Computed values

[BKS (force field)] moganite (silica) (space group C2/c) (remark: doubtful): volume = 12.1 Å³ per atom [measured: volume = 12.67 Å³/atom (298 K, diffraction)]
[MACE-MPA-0 (machine-learned potential)] barium hafnium oxide BaHf3O6 (space group R3m): volume = 13.7 Å³ per atom
[PBE+D3(BJ)] BiSbSeTe2 (space group R3m): volume = 30.7 Å³ per atom
[PET-OMAD-S (machine-learned potential)] hafnium zirconium tantalum nitride Hf2ZrTa3N6 (space group P-62m): volume = 10.9 Å³ per atom
[DFT (PBE)] FePdSi2 (space group P21): volume = 12.6 Å³ per atom
[DFT (PBE)] cesium potassium tantalum chloride CsKTaCl6 (space group I-4m2): volume = 31.0 Å³ per atom
[PBEsol+D3] magnesium cadmium sulfide MgCd5S6 (space group P31m): volume = 24.1 Å³ per atom
[DFT (PBEsol)] Mn-Co compound MnCo3 (space group P4/mmm): volume = 11.1 Å³ per atom
[DFT (PBE)] zirconium titanate (ZrTiO4) (space group I-4m2): volume = 13.1 Å³ per atom
[DFT (PBE)] K2AgSb (space group Cmcm): volume = 35.3 Å³ per atom [measured: K2AgSb (C2221): volume = 33.97 Å³/atom (diffraction)]
[DFT (PBEsol)] zircon-type YAsO4 (space group I41/amd): volume = 13.1 Å³ per atom [measured: volume = 12.40 Å³/atom (diffraction)]
[rev-vdW-DF2] ScGeBiTe4 (space group R3m): volume = 30.5 Å³ per atom